First-principles data

Q: What does r²SCAN+rVV10 give for monoclinic HgGaBSe₄ (Pc)?
A: The lowest Γ-point optical vibrational wavenumber is 39 cm-1 and the frequency of the highest optical mode at the Γ point (LO–TO splitting included) is 601 cm-1.

Task: estimate the r²SCAN+rVV10 result for orthorhombic copper telluride (CuTe) (Cmcm).
Answer: volume 23.6 A^3/atom
When CuTe (Pmmn) is measured, the volume is 21.37 Å³/atom (diffraction).

Q: What does r²SCAN give for tetragonal yttrium zinc germanide (YZn₂Ge₂) (I4/mmm)?
A: The theoretical density is 6.53 g/cm³, the ΔE vs. competing phases is 104 meV atom⁻¹, the cohesive energy per atom is 3.35 eV per atom and the D(EF) is 0.33 per eV per atom.

Q: What does r²SCAN give for monoclinic Y₃Sc₆Tl₂PbC₃ (C2/m)?
A: The volume is 20.4 A^3/atom.

Q: What does r²SCAN+rVV10 give for hexagonal potassium barium antimonide (KBaSb) (P6₃/mmc)?
A: The net magnetization is 0.00 μB per atom.

Task: estimate the optB86b-vdW result for rhombohedral Ca₂BrF₂ (R-3m).
Answer: volume 21.3 A^3/atom

Task: estimate the r²SCAN result for orthorhombic RhPS (Pca2₁).
Answer: theoretical density 6.06 g/cm³, ΔE vs. competing phases -215 meV atom⁻¹ and cohesive energy per atom 4.80 eV per atom
As measured, RhPS (pyrite type) has a density of 6.14 g/cm³ (298 K, X-ray density).

Task: estimate the vdW-DF3-opt2 result for orthorhombic actinium bismuth iodide (AcBiI) (Cmcm).
Answer: volume 38.6 A^3/atom

Task: estimate the r²SCAN+rVV10 result for InF (Cmcm).
Answer: calculated VBM–CBM gap 0.68 eV

Task: estimate the r²SCAN result for hexagonal Sc₂OS (P6₃/mmc).
Answer: net magnetization 0.00 μB per atom

Q: What does r²SCAN+rVV10 with independent particles and HSE06's gap give for orthorhombic ScInOCl₂ (Cmcm)?
A: The ε∞ (IPA) is 4.42, the Abbe no. is 14.0, the polarization anisotropy of the absorption onset is 0.42 eV, the maximum theoretical power conversion efficiency (PCE) of a solar absorber layer 500 nm thick is 2.2 % and the abs. coeff. (589 nm) is 0.00 per μm.

Task: estimate the r²SCAN result for SrSn2 (P63mc).
Answer: calculated VBM–CBM gap 0.00 eV